HSE06 on r²SCAN geometries gives an O atom (neighbours Ga at 1.85 Å (which has 4 O), Zn at 1.96 Å (3 O), Zn at 1.99 Å (3 O), Zn at 1.99 Å (4 O); 2.73 Å from the defect) at an O vacancy holding one H (charge +1; as H on metal; the missing O was bonded to 1 Ga and 3 Zn; nearest metals Ga at 1.7 Å, Zn at 1.9 Å, Zn at 2.5 Å, Zn at 2.6 Å and Zn at 3.2 Å) in amorphous indium gallium zinc oxide with an atomic ratio of In:Ga:Zn = 1:1:4 (remark: such values missed their lab check; a learned potential made the glass; includes a lasting rearrangement of the glass) a C_Q (e²qQ/h) of ¹⁷O of -2.20 MHz and an asymmetry parameter of the nuclear quadrupole interaction of 0.37. PBEsol ΔSCF on r²SCAN+rVV10 geometries predicts that an O atom (in Cl3H2Hf2O3; bonded to H and 2 Hf) of the adsorbed product of the step Hf-O-H* + HfCl4 → Hf-O-HfCl3* + HCl (earlier: HfCl4 binds at O-H and loses Cl as HCl, then H2O replaces the grafted group's Cl with OH, releasing HCl (three times)) on (101)-oriented α-cristobalite SiO₂ with a single-silanol surface concentration of 4.9 × 10¹⁴ cm⁻² (surface concentration Γ = 0.61 nm⁻²) (remark: not checked against measurements; the product may have lower forms) has an O 1s BE shift from O with 2 bonded H neighbors in H₂O vapor of -1.38 eV. PBEsol on rescaled r²SCAN geometries gives a substrate-free layer, 1.1 nm thick, parallel to the (111) plane of Rh (Fm3̄m) (thickness: 5 atomic layers, top-side adsorbate: ordered F at 8 atoms/nm², temperature: 300 K, transport direction: [12̄1]) (remark: not checked against measurements) a width-normalised ballistic conductance for a chemical potential shift of -0.2 eV of 23.9 G₀/nm, a width-normalised ballistic conductance for a chemical potential shift of -0.1 eV of 23.1 G₀/nm, a width-normalised ballistic conductance for a chemical potential shift of +0.1 eV of 21.8 G₀/nm and a width-normalised ballistic conductance for a chemical potential shift of +0.2 eV of 21.9 G₀/nm. LAK ΔSCF on r²SCAN geometries predicts that a Ga atom (neighbours O at 1.88, 1.88, 1.90 and 2.28 Å; H at 1.61 Å; nearest metal Ga at 2.97 Å; 1.61 Å from the defect) at an O vacancy holding one H (charge +1; as H on metal; the missing O was bonded to 3 Ga; nearest metals Ga at 1.8 Å, Ga at 2.2 Å, Ga at 2.4 Å, Ga at 3.3 Å and Ga at 3.5 Å) in amorphous gallium zinc oxide with an atomic Ga:Zn ratio of 5:1 (remark: not checked against measurements; a learned potential made the glass; without the cell's charged background, about 0.2 eV higher per unit of positive charge) has a core-electron binding energy shift ΔCEBE of Ga 2p from the Ga mean in the defect-free film of 0.32 eV. transition-state theory on HSE06-D3(BJ)//r²SCAN+rVV10 predicts that the reaction In (adatom) + Sb (top layer) → In (top layer) + Sb (adatom) (an adatom's exchange into the top layer) on clean Si(001)-(2×1) capped with a single atomic layer of Sb (in-plane supercell area 2.36 nm²) (remark: not checked against measurements; its electronic state is in doubt) has a log10 k (k in s⁻¹) at 400 °C of 2.1, a log10 k (k in s⁻¹) at 600 °C of 4.4, a log10 k (k in s⁻¹) at 800 °C of 5.7 and a log10 k (k in s⁻¹) at 1000 °C of 6.7. r²SCAN+rVV10 gives SiMe3(NMe2) adsorbed on Si(110), with one H on each top Si atom (coverage 0.80 per nm², intact) an adsorption-induced deformation energy of the surface of 0.00 eV, a deformation energy of the adsorbate of 0.01 eV, an adsorbate-slab interaction energy, excluding deformation energies of -0.43 eV and a nonlocal correlation contribution to the adsorption energy (dispersion) of -0.32 eV. PBE0-D3(BJ) on r²SCAN+rVV10 geometries predicts that one CO molecule in SiO₂ glass with six Si atoms per OH group (represented by Si₃₆O₇₅H₆) (at the bottleneck in one periodic cell, closest contact 2.58 Å between C of the gas and O of the glass, opening centred 2.33 Å from the nearest atom of the undisturbed structure) (remark: not checked against measurements; the glass is a bond-switching model; what the saddle joins is unconfirmed) has a permeation activation energy E_P (maximum along the most favorable pathway through the glass, measured from the free gas) of 0.34 eV and a diffusion activation energy E_D (maximum along the most favourable pathway through the glass, measured from the most stable site) of 0.68 eV. ωB97M-V//ωB97X-D3(BJ) gives the gas-phase dissociation Si(OMe)3(OAc)⁺ → Si(OMe)2(OAc)⁺ + OCH3 (remark: not checked against measurements) a ΔE of dissociation at 0 K of 1.08 eV. TASK gives B2 ScAg (Pm-3m) (remark: not checked against measurements) a resistivity–mean free path product, constant-λ approximation of 9.70 ×10⁻¹⁶ Ω m². r²SCAN+rVV10 predicts that wurtzite AlN alloyed with In at 8.33% of the cation sites (film orientation (0001), +2% biaxial strain, Al₄₄In₄N₄₈ simulation cell, one quasi-random structure) (remark: this method missed its lab check) has an ε_∞ perpendicular to c of 4.45 and an ε_∞,∥ of 4.60. r2SCAN meta-GGA predicts that a substitutional Ni impurity at the In site in bixbyite In₂O₃ (indium site having 6 oxygen neighbours, mean distance 2.18 Å, excess of spin-up over spin-down worth 1 μB at charge 0 and 2 μB at charge -1) has a configuration coordinate displacement ΔQ for the 0/-1 transition of 2.09 amu^½ Å and a maximum atomic displacement between charge states 0 and -1 of 0.18 angstrom. Experiment gives Al2Pt3Sr (P6/mmm) a = 5.663, c = 3.894 Å (293 K, diffraction). r2SCAN meta-GGA predicts that Al₂Pt₃Sr (P6/mmm) (remark: the lattice has imaginary phonons at 295 K in one or more functionals) has an a of 5.6931 angstrom and a cell length c of 3.8987 angstrom. detailed balance with unit sticking on optB88-vdW//rev-vdW-DF2 predicts that SiBr₃I on Si-terminated C54-TiSi₂(111) (remark: the same calculation in rev-vdW-DF2 missed its lab check on binding energies) has a common logarithm of the desorption rate coefficient k_des in s⁻¹ at 200 °C of 11.1, a common logarithm of the desorption rate coefficient k_des in s⁻¹ at 300 °C of 12.0 and a common logarithm of the desorption rate coefficient k_des in s⁻¹ at 400 °C of 12.7. PBE0-D3(BJ) predicts that the gas-phase reaction BCl3(NH3) → BCl3 + NH3 (remark: this method missed its lab check) has a reaction enthalpy for bond cleavage at 298 K of 104.9 kJ mol⁻¹ and a ΔrS(298 K, 1 bar) of 151 J/(mol K). ωB97M-V//ωB97X-D3(BJ) predicts that gaseous Se(OH)(OiPr) (name: hydroxo(isopropoxo)selenium) has a Se 4p weight in the hole orbital created by vertical ionization of 83 %, an O 2p weight in the hole orbital created by vertical ionization of 11 % and an RMS radius of the orbital vacated by vertical ionization of 1.5 angstrom. PBE0-D3(BJ)/SMD//B3LYP-D4 gives Ge-H scission by HF₂⁻ (aq., GeH(SiH₃)F-H cluster for SiGe) (3 additional explicit H₂O, etchant at 1 mol L⁻¹, associative reaction path) (remark: this method missed its lab check) a free energy of the pre-reaction complex with respect to the isolated reactants at 25 °C of 20.0 kJ mol⁻¹, a free energy of the adduct intermediate relative to the isolated reactants at 25 °C of 19.2 kJ mol⁻¹, a relative Gibbs energy of TS2 (Ge-H cleavage and H transfer, 25 °C, separated reactants = 0) of 115.4 kJ mol⁻¹ and a relative Gibbs energy of the post-reaction complex (25 °C, separated reactants as zero) of 8.0 kJ mol⁻¹. transition-state theory on rev-vdW-DF2//r²SCAN+rVV10 gives tetrakis(dimethylamido)hafnium adsorbed on a full inhibitor layer of butanethiol (bound by BuSH → C4H9S* + ½ H2; 5.6 per nm²) on bare Cu(110) surface (at a gas pressure of 10 Pa, in a 1.08 nm² simulation cell) (remark: not checked against measurements; with estimated vibrations) a common logarithm of the fraction of sites occupied by the intact molecule at equilibrium at 250 °C, disregarding reactions of -11.6. DFT (PBEsol) gives Chevrel-phase Mo₆TlSe₈ (structure optimized with r2SCAN) a mean Fermi velocity v_F of 1.56 ×10⁵ m/s. r2SCAN meta-GGA gives a Zn atom (bonded to 5 O at 1.96 to 2.32 Å) in amorphous indium zinc oxide with an atomic In:Zn ratio of 1:2 (pristine, quenched model 1) (remark: such values missed their lab check; a learned potential made the glass) a nuclear quadrupole coupling constant C_Q of ⁶⁷Zn of -19.7 MHz and an asymmetry parameter of the nuclear quadrupole interaction of 0.30. PBEsol + Boltzmann transport with a constant mean free path predicts that RhScSi₂ (Pnma) (crystal structure from r2SCAN, cell edges b, a, c in order of increasing length) (remark: not checked against measurements) has a Δρ_⊥/ρ_0 (orbital, averaged over three axes, Bλ = 100 T·nm) of 3.0 %, a Δρ_⊥/ρ_0 (orbital, averaged over three axes, Bλ = 1000 T·nm) of 70 %, an orbital Δρ_∥/ρ_0 averaged over three axes at Bℓ = 100 T·nm of 1.3 % and an orbital Δρ_∥/ρ_0 averaged over three axes at Bℓ = 1000 T·nm of 21 %. r2SCAN meta-GGA gives the 180° domain wall on (010) in polar orthorhombic (Pca21) ZrO₂ (with the tetragonal pattern reversed and the polar layers in register, which is locally Pbca, strained across the polar axis by 0% along a and +1.5% along b) (remark: not checked against measurements) a wall energy of 4.7 mJ/m², a domain-wall migration barrier for a one-step shift of the whole wall, with O staying in its cation tetrahedron of 470.9 mJ/m² and a change of P across the DW, with O remaining inside its cation tetrahedron of 97.7 μC cm⁻². r2SCAN meta-GGA predicts that an O atom (bonded to 2 In, 1 Ga and 1 Zn; 3.06 Å from the defect) at interstitial H (charge -1; as a hydroxyl; nearest metals Zn at 2.5 Å, In at 2.6 Å, Zn at 2.6 Å, In at 3.0 Å and Zn at 3.0 Å) in low-density amorphous InGaZnO₄ (4.75 g/cm³) (remark: not checked against measurements; a learned potential made the glass; it may ionize in a larger cell; metals trap two of the electrons, and in HSE06 such forms are almost never as stable as charge +1; without the cell's charged background, about 0.2 eV higher per unit of positive charge; with the core hole its sign may differ) has an initial-state O 1s binding energy relative to the average for oxygen in the defect-free film of 0.04 eV and a defect-induced initial-state shift in the O 1s binding energy of the same atom of -0.30 eV. r²SCAN+rVV10 gives one K atom on free-standing pristine monolayer InSe (where it lands, in a periodic sheet of 64 atoms) (remark: the spin state depends on the k-mesh) a highest occupied eigenvalue aligned to the electrostatic vacuum potential on the atom's side of -3.31 eV and an E_LUMO vs. vacuum level on the side with the atom of -3.25 eV. B2GP-PLYP-D3(BJ)//ωB97X-D3(BJ) gives gaseous NbBr2⁻ (quintet, anion of: niobium dibromide) (remark: a ground state's spin is unsure) an E_el(S = 1) − E_el(S = 2) of 0.17 eV. rev-vdW-DF2 gives HBr precursor or reactant on an unpassivated β-Mo₂N(001) surface (adsorbed as the whole molecule, 0.69 per square nanometre) (remark: the surface is metastable, as it has a lower form; at best metastable, as a reacted form is lower in r2SCAN+rVV10) a shortest Br-Mo bond length between adsorbate and surface of 2.75 angstrom. HSE06 hybrid DFT gives the vacancy–N complex (Va_O–N_O) in rutile SnO₂ (P4₂/mnm) (charge +2, spin 1/2, about C2v symmetry, nucleus: Sn with 4 O at 1.96 to 2.04 Å and 1 N at 2.07 Å, 2.07 Å from the atom with the most spin, mean of 2 alike) a spin density integrated over the atom's Voronoi cell of -0.011 electrons, a net s-electron spin within the atom's projector augmented-wave sphere of -0.009 electrons, a PAW-sphere p spin population of the atom of -0.011 electrons, an atomic d spin population ρ_d (PAW sphere) of 0.003 electrons and a f-orbital spin population in the atom's PAW sphere of 0.005 electrons. HSE06 hybrid DFT predicts that Pt3O4 (Pm-3n) (r2SCAN structure) has a resistivity–mean free path product, constant-λ approximation of 17.9 ×10⁻¹⁶ Ω m². a collision-limit estimate on CCSD(T)//PBE0-D3(BJ) gives the gas-phase reaction Ge(SiH3)4 → Ge(SiH3)3 + SiH3 (remark: not checked against measurements) a log10 of an upper bound on the high-pressure rate constant in s⁻¹ at 200 °C of -12.9, a log10 of an upper bound on the high-pressure rate constant in s⁻¹ at 300 °C of -7.3 and a log10 of an upper bound on the high-pressure rate constant in s⁻¹ at 400 °C of -3.4. scalar-relativistic r²SCAN gives an isolated neutral Cr–Pb atom pair (lowest-energy electronic solution found) an energy of the second-lowest electron configuration found relative to the lowest at r = 0.3 Å of 0.23 eV, an energy of the second-lowest electron configuration found relative to the lowest at r = 0.5 Å of 0.43 eV, an energy of the second-lowest electron configuration found relative to the lowest at r = 1 Å of 0.63 eV, an energy of the second-lowest electron configuration found relative to the lowest at r = 1.1 Å of 0.23 eV, an energy of the second-lowest electron configuration found relative to the lowest at r = 1.2 Å of 0.23 eV and an energy of the second-lowest electron configuration found relative to the lowest at r = 1.3 Å of 0.01 eV. RPBE ΔSCF on r²SCAN+rVV10 geometries gives an N atom (in C6H18N3Si; bonded to 2 C and Si; N-C 1.47 to 1.48 Å, N-Si 1.79 Å) of reacted SiH(NMe2)3 (split into C6H18N3Si (on Si) and H (on Ni)) on bare NiSi(010), in the setting Pnma, whose b is the shortest axis (coverage 0.89 per nm²) (remark: its lab check passed, but had no case like this; the thin slab distorts; the surface is metastable, as it has a lower form; other products may be lower) a N 1s binding energy (referenced to the Fermi level, calibrated to one measured line) of 399.39 eV. r²SCAN with a full core hole predicts that an O atom (neighbours Ga at 1.89 Å (which has 5 O), Ga at 2.05 Å (5 O), Ga at 2.07 Å (4 O), Ga at 2.16 Å (5 O); 3.45 Å from the defect) at an O vacancy (charge +2; the missing O was bonded to 3 Ga; nearest metals Ga at 2.4 Å, Ga at 2.5 Å, Ga at 2.6 Å, Ga at 3.5 Å and Ga at 3.5 Å) in Ga₂O₃ in the amorphous phase (spectrum broadened by 1 eV, photon energies calibrated using the experimental ZnO peak) (remark: such values missed their lab check; a learned potential made the glass; includes a lasting rearrangement of the glass) has a leading-edge position of the O K-edge XAS at σ_abs = 0.25 Mb of 532.20 eV, an intensity-weighted mean energy of the O K-edge absorption (528–548 eV) of 538.92 eV, a position of the 1st of 3 absorption peaks at the O K edge of 534.1 eV, an absorption peak position E_peak at the O K edge (peak 2 of 3) of 537.3 eV and a photon energy at the 3rd of 3 O K-edge absorption maxima of 540.9 eV. ωB97M-V/SMD//B3LYP-D4 predicts that the second intermediate in the aqueous cleavage of the Si-N bond of Si(OH)3-N(SiH3)2 (a cluster model of silicon nitride) by two HF (3 further explicit waters, etchant at 1 mol/L, its parts already together, associative path; at this point: adduct) has a Wiberg bond index of the Si–N bond to the leaving group of 0.70, a central Si atomic charge (IAO) of 1.88 e, an IAO atomic charge on the departing N atom of -1.34 e and a Wiberg bond index (WBI) for the new Si-F bond of 0.49.